scandium indium gallium nitride ScIn2GaN4 in Cm by revTPSS (remark: doubtful) → hole mass (harmonic mean over directions) 1.229 m_e
α-gallium, under uniaxial strain of +1% in the [010] direction by PET-OMat-S (machine-learned potential) (remark: without LO-TO splitting) → highest zone-center phonon 221 cm⁻¹; vs measured: unstrained Ga (Cmce): highest zone-centre phonon 246 cm⁻¹ (Raman scattering)